Calculated properties

Q: What does SevenNet-0 (machine-learned potential) give for Mg$_2$HfAsO$_6$ in R3, rhombohedral (remark: without LO-TO splitting)?
A: The highest zone-center phonon is 712 cm-1.

Task: estimate the vdW-DF3-opt2 result for L12 Pt$_3$Al (+0.8% biaxial strain in the (110) plane).
Answer: density of states within about 0.2 eV of the Fermi level 0.698 states/eV per atom, mean Fermi velocity 3.849 10⁵ m/s, energy relative to the unstrained cell 2.229 meV/atom and mean in-plane stress, positive in tension 3.129 GPa

Q: What does RPA@r²SCAN give for PdCu2Li2 in R-3m?
A: The formation energy is -0.2 eV/atom.

Task: estimate the HSE06 hybrid DFT result for CaY$_3$Al$_8$ in R3m, rhombohedral.
Answer: calculated band gap 0.0 eV

Q: What does HSE06 hybrid DFT give for LiCa$_2$AgCl$_6$ in R3, rhombohedral (at 2 GPa)?
A: The lattice constant a is 6.689 Å, the lattice constant c is 18.27 Å, the density is 2.870 g/cm³, the mean distance to the nearest neighbour is 2.583 Å, the shortest distance from Ag to its first shell of neighbours is 2.630 Å and the longest distance from Ag to its first shell of neighbours is 2.897 Å.

Task: estimate the SevenNet-0 (machine-learned potential) result for VSn$_2$PtS$_8$ in P-3m1, trigonal (remark: doubtful: it includes the strain energy of another functional's geometry).
Answer: formation energy -0.4 eV/atom

Q: What does PET-MAD-S 1.6 (machine-learned potential) give for ordered In$_{0.25}$Al$_{0.75}$Sb$_{0.75}$As$_{0.25}$ in P3m1, trigonal (+2% biaxial strain in the (11-20) plane)?
A: The volume is 30 Å³/atom.

Q: What does DFT (PBEsol) give for As$_3$Se$_2$S$_2$ in C2/m, monoclinic?
A: The volume is 23 Å³/atom.

Task: estimate the rVV10 result for Pb3CdSSe3 in Imm2 (-1% uniaxial strain along [100]).
Answer: calculated band gap 0.7 eV

Task: estimate the optB88-vdW result for Ag5Al2 in I4/mmm.
Answer: density of states within about 0.2 eV of the Fermi level 0.242 states/eV per atom

Q: What does B3PW91 give for CuGaSi2O6 in R3 (at 20 GPa)?
A: The calculated band gap is 3.4 eV.

Task: estimate the HSE06 hybrid DFT result for CuInSe2 in Ima2 (Ima2 order) (remark: doubtful: it includes the strain energy of another functional's geometry).
Answer: energy relative to the P-4m2 order 32.31 meV/atom

Q: What does CHGNet 0.3.0 (machine-learned potential) give for ordered Hg$_{0.25}$Zn$_{0.75}$S in P3m1, trigonal (+1% biaxial strain in the (0001) plane)?
A: The energy relative to the unstrained cell is 1.203 meV/atom and the mean in-plane stress, positive in tension is 0.882 GPa.

Q: What does PBEsol+DMFT give for YRu in R-3m?
A: The calculated band gap is 0.0 eV.

Q: What does PET-OMat-S (machine-learned potential) give for Ba$_6$NiAg in P-31c, trigonal?
A: The formation energy is -0.1 eV/atom.

Q: What does PET-OMAD-S (machine-learned potential) give for ordered Sn$_3$Te$_{0.5}$Se$_{0.5}$ in Pmm2, orthorhombic?
A: The volume is 28 Å³/atom.

Task: estimate the PET-MAD-S 1.6 (machine-learned potential) result for La2AgAuO4 in P-1 (+1% uniaxial strain along [010]).
Answer: energy relative to the unstrained cell 0.403 meV/atom and uniaxial stress, positive in tension 0.729 GPa

Q: What does r2SCAN meta-GGA give for monoclinic Li$_2$CoS$_2$O$_8$?
A: The calculated gap between filled and empty bands at the mesh's k-points, which can be wider than the band gap (0 if under 0.1 eV) is 1.93 eV.

Task: estimate the PET-OMat-S (machine-learned potential) result for Cs$_2$RbCoO$_6$ in Fm-3m, cubic.
Answer: volume 20 Å³/atom

Task: estimate the optB88-vdW result for Re2WS4Te2 in P3m1.
Answer: density of states within about 0.2 eV of the Fermi level 0.435 states/eV per atom

Q: What does DFT (PBEsol) give for Zr2BiN in P63/mmc?
A: The calculated band gap is 0.0 eV.

Q: What does HSEsol give for La$_2$AsN in Fd-3m, cubic?
A: The calculated band gap is 0.0 eV.

Task: estimate the GLLB-SC result for CsGaSe$_3$ in Cc, monoclinic (+1.5% shear strain between [100] and [010]).
Answer: calculated smallest direct gap 3.469 eV
Experimentally, CsGaSe3 (P21/c) has an optical gap of 2.17 eV (at an unstated temperature, by diffuse reflectance, on a powder).

Task: estimate the r2SCAN meta-GGA result for B2 RhAl in Pm-3m (+0.75% biaxial strain in the (001) plane).
Answer: calculated band gap 0.0 eV